Simulation summary

When Mo3Co3C (Fd-3m) is calculated with DFT-PBE, the cell parameter a is 11.04 Å. Experiment gives it a = 11.07 Å (powder X-ray diffraction). When tetragonal ordered Si0.5Ge0.5 (I-4m2, No. 119) is calculated with DFT-PBE, the cell parameter a is 3.961 Å, the c lattice constant is 27.97 Å, the mass density is 3.811 g/cm^3, the average nearest-neighbor distance ⟨dNN⟩ is 2.412 Å and the min. NN distance for Si is 2.386 Å. When monoclinic KLaSiS4 (P2_1/m, No. 11) (-1.5% uniaxial strain along [100]) is calculated with DFT-r2SCAN, the cell parameter a is 6.513 Å, the lattice parameter b is 6.640 Å, the c lattice constant is 8.762 Å, the mass density is 3.069 g/cm^3, the average nearest-neighbor distance ⟨dNN⟩ is 2.387 Å and the min. La–1NN distance is 2.886 Å. As measured, unstrained KLaSiS4 (monoclinic) has a density of 3.127 g/cm³ (single crystal, from X-ray cell). When tetragonal KMgScN2 (P-4m2, No. 115) is calculated with DFT-PBEsol, the cell parameter a is 3.898 Å, the c lattice constant is 6.204 Å, the mass density is 2.403 g/cm^3, the average nearest-neighbor distance ⟨dNN⟩ is 2.293 Å, the min. Mg–1NN distance is 2.118 Å and the longest center-to-vertex distance in the Mg coordination polyhedron is 2.118 Å. When cubic nickel disilicide (NiSi2) (Fm-3m, No. 225) (+1% uniaxial strain along [111]) is calculated with DFT-PBE, the cell parameter a is 5.451 Å, the mass density is 4.710 g/cm^3, the average nearest-neighbor distance ⟨dNN⟩ is 2.357 Å, the min. Si–1NN distance is 2.357 Å, the longest center-to-vertex distance in the Si coordination polyhedron is 2.371 Å and the strain averaged over the two transverse directions is -0.271 %. Measurements on unstrained NiSi2 (C1, Fm-3m) find a = 5.4 Å. Measurements on unstrained NiSi2 (cubic, Fm-3m) find a density of 4.83 g/cm³ (298 K). We ran DFT-PBEsol on cubic In3Ge (Fm-3m, No. 225) and found that its cell parameter a is 7.233 Å, its mass density is 7.322 g/cm^3 and its average nearest-neighbor distance ⟨dNN⟩ is 3.132 Å. We ran DFT-PBEsol on tetragonal KLaMg2O4 (P4/mmm, No. 123) (-1.5% biaxial strain in the (001) plane) and found that its cell parameter a is 3.975 Å, its c lattice constant is 7.168 Å, its mass density is 4.261 g/cm^3, its average nearest-neighbor distance ⟨dNN⟩ is 2.167 Å, its min. Mg–1NN distance is 1.995 Å and its longest center-to-vertex distance in the Mg coordination polyhedron is 1.995 Å. We ran DFT (LDA) on InGaO3 II and found that its cell parameter a is 3.300 Å, its c lattice constant is 11.95 Å, its mass density is 6.854 g/cm^3, its average nearest-neighbor distance ⟨dNN⟩ is 1.974 Å, its min. Ga–1NN distance is 1.905 Å and its longest center-to-vertex distance in the Ga coordination polyhedron is 1.943 Å. Measurements on InGaO3 (P63/mmc) find a = 3.31, c = 12.039 Å (diffraction). We ran DFT-PBEsol on a free-standing 2D crystal of MoReS2Se2 and found that its cell parameter a is 3.139 Å, its lattice parameter b is 5.547 Å, its average nearest-neighbor distance ⟨dNN⟩ is 2.420 Å and its geometric thickness (center to center of the outermost atoms) is 3.433 Å. When Sr2HfRuO6 (P4/mmm) (-3% biaxial strain in the (110) plane) is calculated with DFT-PBE, the cell parameter a is 5.686 Å, the c lattice constant is 3.935 Å, the mass density is 7.198 g/cm^3, the average nearest-neighbor distance ⟨dNN⟩ is 2.131 Å, the min. Ru–1NN distance is 1.932 Å and the longest center-to-vertex distance in the Ru coordination polyhedron is 2.026 Å. We ran DFT-r2SCAN on hexagonal Ti9Nb (P-6m2, No. 187) and found that its cell parameter a is 2.928 Å, its c lattice constant is 23.45 Å, its mass density is 4.994 g/cm^3, its average nearest-neighbor distance ⟨dNN⟩ is 2.867 Å, its min. Nb–1NN distance is 2.928 Å and its longest center-to-vertex distance in the Nb coordination polyhedron is 2.970 Å. We ran DFT (LDA) on ScRuGe (P-62m) and found that its cell parameter a is 6.857 Å, its c lattice constant is 3.410 Å, its mass density is 7.845 g/cm^3 and its average nearest-neighbor distance ⟨dNN⟩ is 2.560 Å. Experiment gives it a = 6.948 Å (Guinier powder X-ray diffraction). We ran DFT-PBE on orthorhombic GeAs2STe3 (Imm2, No. 44) (at 2 GPa) and found that its cell parameter a is 5.644 Å, its lattice parameter b is 5.666 Å, its c lattice constant is 11.58 Å, its mass density is 5.717 g/cm^3, its average nearest-neighbor distance ⟨dNN⟩ is 2.570 Å and its min. S–1NN distance is 2.341 Å. We ran DFT-r2SCAN on trigonal ordered ZnS0.625Se0.375 (P3m1, No. 156) (+1% uniaxial strain along [1-100]) and found that its cell parameter a is 3.905 Å, its c lattice constant is 25.38 Å, its mass density is 4.591 g/cm^3, its average nearest-neighbor distance ⟨dNN⟩ is 2.359 Å, its min. Se–1NN distance is 2.415 Å and its longest center-to-vertex distance in the Se coordination polyhedron is 2.457 Å. We ran PBE+U on GdFe2BC (Cmcm) and found that its cell parameter a is 3.551 Å, its lattice parameter b is 10.00 Å and its c lattice constant is 6.677 Å. We ran DFT (LDA) on Sr2RuSnO6 (I4/m) and found that its cell parameter a is 5.530 Å, its c lattice constant is 8.055 Å, its mass density is 6.619 g/cm^3 and its average nearest-neighbor distance ⟨dNN⟩ is 2.090 Å.